[r²SCAN] trigonal Pt2In3 in P-3m1, no. 164, -3% axial strain in the [0001] direction: mean transverse strain ε_trans = 1.147 %
[PBEsol] trigonal Nb3W2Mo4 in P-3m1, no. 164: B_0 = 259 GPa
[TASK] N in P63/mmc, -2% biaxial strain in the (0001) plane (remark: doubtful): reciprocal of the direction-averaged inverse hole effective mass = 3.794 m_0
[PBEsol+U] cubic ZnTiH6 in Fm-3m, no. 225: volume per atom = 10.9 Å³/atom
[HISS] monoclinic C6H7NS3 in P2_1/m, no. 11: theoretical lowest direct band-gap energy E_dir = 2.915 eV
[optB88-vdW] monoclinic Ba2YInAg2S2Se4 in C2/m, no. 12: reciprocal of the direction-averaged inverse hole effective mass = 0.466 m_0
[PBEsol] monoclinic Ir3Ni4 in C2/m, no. 12: volume per atom = 12.0 Å³/atom
[PET-MAD-S 1.6 (machine-learned potential)] Rh5Sn3 in Cmmm: B_0 = 162 GPa
[r²SCAN] NaLaPb2O6 in P4/mmm: calculated density = 7.450 g/cc, average nearest-neighbor distance ⟨d_NN⟩ = 2.274 Å, length of lattice vector a = 4.173 Å, c = 8.607 Å, ⟨d_NN⟩ (Pb site, 6-fold coordination) = 2.137 Å
[HSE06] YAlB2O6 in R-3: theoretical band gap = 7.43 eV
[PBEsol] cubic FePt2Ge in Fm-3m, no. 225: calculated density = 14.94 g/cc, average nearest-neighbor distance ⟨d_NN⟩ = 2.656 Å, length of lattice vector a = 6.133 Å, ⟨d_NN⟩ (Pt site, 8-fold coordination) = 2.656 Å
[r²SCAN] Cd3SnSi2O8 in C2/m (remark: doubtful): electron effective mass m* = 1.06 m_0
[optB88-vdW] ScPt5Sb in P4/mmm, at 4.5 GPa: N(E) within ~0.2 eV of E_F = 0.164 states/eV per atom
[PBEsol] GaAl4N5 in I4/m, -4.5% uniaxial strain along [100]: theoretical lowest direct band-gap energy E_dir = 3.877 eV
[HSE06] tetragonal CeCu2Sn2 in I4/mmm, no. 139 (remark: doubtful: the cells may be in different spin or electronic states, so their differences needn't come from the stated change): N(E) within ~0.2 eV of E_F = 0.255 states/eV per atom
[PBEsol] BePb3S2Se2 in R3m: electron effective mass m* = 0.58 m_0
[PBEsol] BaTiO3 in Amm2, +5.4% shear strain between [001] and [010]: theoretical lowest direct band-gap energy E_dir = 2.300 eV; vs measured: unstrained BaTiO3 (tetragonal, P4mm): smallest direct gap = 3.05 eV (single crystal, 298 K, from k^2 extrapolation, optical absorption edge)
[r2SCAN+D3(BJ)] C32H30O8S2 in P-1, at 1 GPa (remark: without LO-TO splitting): maximum zone-center phonon frequency (no LO-TO splitting) = 3227 cm^-1
[r²SCAN] cubic USi3 in Pm-3m, no. 221, +1.5% (001) biaxial strain: volume per atom = 16.4 Å³/atom; vs measured: unstrained USi3 (Pm-3m): volume = 16.44 Å³/atom (diffraction)
[PBEsol] cubic ZrCo5 in F-43m, no. 216: volume per atom = 12.1 Å³/atom
[r²SCAN] trigonal HfMn3Ga8 in P3m1, no. 156: calculated density = 7.693 g/cc, average nearest-neighbor distance ⟨d_NN⟩ = 2.664 Å, length of lattice vector a = 5.220 Å, c = 8.242 Å, d_avg (Ga site to first-shell neighbours) = 2.774 Å
[PBEsol] monoclinic Si2PN3 in P2_1, no. 4, constrained to the Ge2PN3 lattice: electron effective mass m* = 0.75 m_0
[HSE06] Sc4Ir2Zn in R-3m: N(E) within ~0.2 eV of E_F = 0.525 states/eV per atom
[rMGGAC] rhombohedral HgBiAsSe in R3m, no. 160: electron effective mass m* = 0.44 m_0
[SCAN+rVV10] Pb3GeO in Pm-3m, on the lattice of Pb3SiO: N(E) within ~0.2 eV of E_F = 0.198 states/eV per atom
[PBEsol] orthorhombic Mn13Fe3 in Amm2, no. 38, +2.4% biaxial (100) strain at constant perpendicular cell length (remark: doubtful): total magnetic moment per atom = 0.04 μB/atom
[SCAN] CrB-type YGe in Cmcm, no. 63: N(E) within ~0.2 eV of E_F = 0.467 states/eV per atom, average Fermi velocity = 5.050 10⁵ m/s
[HSE06] monoclinic SbAlO3 in Cm, no. 8, constrained to the SbGaO3 lattice: theoretical band gap = 4.01 eV
[r²SCAN] Ti3Co2Si3 in Cmcm, -2.4% uniaxial strain along [010]: length of lattice vector a = 3.706 Å, lattice parameter b = 9.392 Å, c = 12.22 Å, calculated density = 5.397 g/cc, average nearest-neighbor distance ⟨d_NN⟩ = 2.352 Å, shortest Co nearest-neighbour distance = 2.196 Å
[r²SCAN] orthorhombic ordered Sb2Se0.5Te2.5 in Imm2, no. 44: length of lattice vector a = 4.331 Å, lattice parameter b = 6.280 Å, c = 22.80 Å, calculated density = 6.450 g/cc, average nearest-neighbor distance ⟨d_NN⟩ = 3.014 Å, shortest Se nearest-neighbour distance = 2.905 Å
[HSE06] tetragonal La2RhIn4Ge2 in I4/mmm, no. 139 (remark: doubtful: it includes the strain energy of another functional's geometry): E_f = -0.70 eV per atom
[HSE06] YSO in C2/m, Cm order with 54% unlike pairs (remark: doubtful: it includes the strain energy of another functional's geometry): energy relative to the Cm ordering with 82% unlike pairs = 277.7 meV/atom